Computed values

| formula | symmetry | theory | result | measured |
|---|---|---|---|---|
| ordered Ni6Al0.5Ga0.5Si | I4/mmm | PET-OMat-S (machine-learned potential) | isotropic shear modulus μ (Hill approximation) 91.53 GPa; Young's modulus E in the Hill approximation 238.7 GPa; highest phonon frequency at q = 0 for the cell used in the calculation 328.9 cm-1; Ni6GaSi–Ni6AlSi mixing energy (P4/mmm endmembers as reference) 0.811 meV per atom; Poisson's ratio ν_H in the Hill approximation 0.304; longitudinal sound velocity v_l (polycrystalline) 6.338 km/s | - |
| HfTaC2 | P4/mmm | PET-MAD-S 1.6 (machine-learned potential) | isotropic shear modulus μ (Hill approximation) 158.6 GPa; Young's modulus E in the Hill approximation 390.2 GPa; C11 442.0 GPa; C12 205.2 GPa; C13 75.98 GPa; C33 570.4 GPa | HfTaC2 (alloy, Fm-3m): Young's modulus = 549 GPa (95.7% dense) |
| Bi5SbAs6 | Cm | SevenNet-l3i5 (machine-learned potential) | isotropic shear modulus μ (Hill approximation) 9.13 GPa; Young's modulus E in the Hill approximation 24.53 GPa; highest phonon frequency at q = 0 for the cell used in the calculation 197.2 cm-1; SbAs–BiAs mixing energy (C2/m endmembers as reference) 0.404 meV per atom | - |
| Zr3RhCu2 | Cmmm | PET-OMAD-S (machine-learned potential) | isotropic shear modulus μ (Hill approximation) 25.01 GPa; Young's modulus E in the Hill approximation 70.47 GPa | - |
| YScGaAlN4 | P2/m | PET-OMAD-S (machine-learned potential) | isotropic shear modulus μ (Hill approximation) 122.9 GPa; Young's modulus E in the Hill approximation 299.1 GPa; highest phonon frequency at q = 0 for the cell used in the calculation 677.7 cm-1 | - |
| TaMnSi4 | C2/m | PET-OMat-S (machine-learned potential) | isotropic shear modulus μ (Hill approximation) 128.4 GPa; Young's modulus E in the Hill approximation 309.6 GPa | - |
| Ir2PdNi3Si3 | Amm2 | PET-OMat-S (machine-learned potential) | isotropic shear modulus μ (Hill approximation) 77.04 GPa; Young's modulus E in the Hill approximation 206.2 GPa; highest phonon frequency at q = 0 for the cell used in the calculation 403.9 cm-1; PdNiSi–IrNiSi mixing energy (P-62m endmembers as reference) -8.319 meV per atom; Poisson's ratio ν_H in the Hill approximation 0.338; longitudinal sound velocity v_l (polycrystalline) 5.335 km/s | - |
| Al6PSb5 | Pm | PET-OMat-S (machine-learned potential) | isotropic shear modulus μ (Hill approximation) 29.54 GPa; Young's modulus E in the Hill approximation 74.54 GPa; highest phonon frequency at q = 0 for the cell used in the calculation 384.8 cm-1; Poisson's ratio ν_H in the Hill approximation 0.262; empirical Vickers hardness estimate 4.460 GPa; longitudinal sound velocity v_l (polycrystalline) 4.846 km/s | - |
| SrCa2Hg3 | P-3m1 | MACE-MPA-0 (machine-learned potential) | isotropic shear modulus μ (Hill approximation) 16.14 GPa; Young's modulus E in the Hill approximation 40.79 GPa; highest phonon frequency at q = 0 for the cell used in the calculation 138.3 cm-1; SrHg–CaHg mixing energy (Pm-3m endmembers as reference) 11.56 meV per atom; Poisson's ratio ν_H in the Hill approximation 0.264; longitudinal sound velocity v_l (polycrystalline) 2.636 km/s | - |
| ordered InAs0.375P0.125Sb0.5 | P3m1 | PET-OMAD-S (machine-learned potential) | isotropic shear modulus μ (Hill approximation) 20.18 GPa; Young's modulus E in the Hill approximation 52.90 GPa; C11 73.70 GPa; C12 36.12 GPa; C13 27.08 GPa; C33 90.70 GPa | - |
| ordered In0.5Al0.5P0.5As0.5 | Pmm2 | r2SCAN meta-GGA | isotropic shear modulus μ (Hill approximation) 38.64 GPa; Young's modulus E in the Hill approximation 98.44 GPa; Poisson's ratio ν_H in the Hill approximation 0.274; longitudinal sound velocity v_l (polycrystalline) 5.401 km/s; transverse sound velocity v_t of the polycrystalline aggregate 3.015 km/s; elastic-constant Debye temperature T_D 345.5 K | - |
| PdPt3 | Pm-3m | SevenNet-0 (machine-learned potential) | isotropic shear modulus μ (Hill approximation) 48.89 GPa; Young's modulus E in the Hill approximation 136.2 GPa; highest phonon frequency at q = 0 for the cell used in the calculation 131.8 cm-1; enthalpy of mixing ΔH_mix with respect to pure Fm-3m palladium and Fm-3m platinum -29.87 meV per atom; Poisson's ratio ν_H in the Hill approximation 0.394; longitudinal sound velocity v_l (polycrystalline) 3.894 km/s | - |